First-principles data

At the r2SCAN level, Sc3AgN (space group Pm-3m) shows a density of 4.93 g/cm³, an energy above competing phases of 26 meV/atom, a cohesive energy of 4.95 eV/atom and a states at Fermi level of 0.70 per eV per atom. At the r2SCAN level, CsZnAs (space group Imma) shows a computed least direct gap of 1.31 eV. According to r2SCAN+rVV10, SrNdBi6 (space group Fm-3m) (remark: 4f levels left out) has a computed band gap of 0.0 eV. At the r2SCAN level, ZrSiO4 (space group I41/amd) shows a volume of 11 Å³ per atom. Experimentally, ZrSiO4 (I41/amd) has a volume of 10.91 Å³/atom (diffraction). According to the Wannier-Mott model (on r2SCAN's masses and permittivity), chalcopyrite CuInS<sub>2</sub> has a radius of the exciton by the Wannier-Mott model of 67.6 Å and a binding energy of the exciton by the Wannier-Mott model of 0.012 eV. At the HSE06 level, AuCrS₄ (space group P2/m) shows an energy of formation of -0.4 eV per atom. According to r2SCAN+rVV10, Li<sub>2</sub>Ge<sub>4</sub>Te<sub>5</sub> (space group P-3m1) has a computed least direct gap of 0.62 eV. At the time-dependent r2SCAN level, KBr<sub>3</sub> (space group Pnma) shows a main peak of electron energy loss by TDDFT of 20.3 eV. According to DD-r2SCANH with spin-orbit coupling, beta-SnF2 (space group P212121) has an excess of the least direct gap over the band gap by DD-r2SCANH of 0.68 eV. According to r2SCAN, from the optical spectrum, LiZr<sub>2</sub>N<sub>2</sub>Br<sub>2</sub> (space group R-3m) has a plasma energy of the free electrons of 2.03 eV. At the G₀W₀@r2SCAN (with r2SCAN's spin-orbit coupling added) level, CsAlSbI7 (space group P3m1) shows a computed least direct gap by G0W0 with spin-orbit coupling of 2.86 eV and a computed excess of the least direct gap over the band gap by G0W0 with spin-orbit coupling of 0.00 eV. According to r2SCAN, Ti<sub>5</sub>Sn<sub>3</sub>S (space group P6<sub>3</sub>/mcm) has an energy of formation of -0.7 eV per atom. At the r2SCAN level, LaRh<sub>2</sub>B<sub>2</sub>C (space group I4/mmm) shows a resistivity at 300 K of 16 μΩ cm. According to r2SCAN+rVV10, K<sub>2</sub>PdTe<sub>2</sub> (space group Immm) has a lowest optical vibration at Γ of 20 cm⁻¹ and a highest vibration at Γ, with the longitudinal shift of 207 cm⁻¹. At the r2SCAN+rVV10 level, In<sub>6</sub>Te<sub>2</sub>Se<sub>7</sub> (space group Cm) shows an energy of formation of -0.6 eV per atom. At the r2SCAN level, HgNb<sub>2</sub>O<sub>6</sub> (space group C2/m) shows an energy of formation of -2.3 eV per atom. At the r2SCAN level, CaLa<sub>3</sub>Bi<sub>3</sub>Te (space group Pm-3m) shows a net moment of 0.0 μB per atom. According to r2SCAN, CaGa<sub>2</sub>SiO<sub>6</sub> (space group P2<sub>1</sub>/c) has a density of 4.51 g/cm³, an energy above competing phases of 25 meV/atom and a cohesive energy of 5.62 eV/atom. At the r2SCAN+D4 level, GeCl<sub>2</sub> (space group P-3m1) shows a volume of 26 Å³ per atom. According to r2SCAN, Tl<sub>2</sub>Ac<sub>2</sub>CdSe<sub>5</sub> (space group P3m1) has an electronic permittivity of 6.66, a lowest optical vibration at Γ of 20 cm⁻¹ and a top vibration frequency of 208 cm⁻¹. According to r2SCAN, Li2Si (space group R-3m) has a net moment of 0.0 μB per atom. At the r2SCAN level, NaCu2O3 (space group Pmmn) shows a net moment of 0.0 μB per atom. At the phonons alone in r2SCAN, at 300 K level, Sc<sub>2</sub>MgOs (space group P4/mmm) shows a mean free path of electrons at 300 K in r2SCAN of 15.8 nm. According to PBEsol, SrPdH2 (space group P4/mmm) has a logarithmic mean energy of the phonons that couple of 39.0 meV, a London penetration depth without defects of 39 nm, a coherence length without defects of 8015 nm and a product of λ and the phonons' mean square energy of 1786 meV².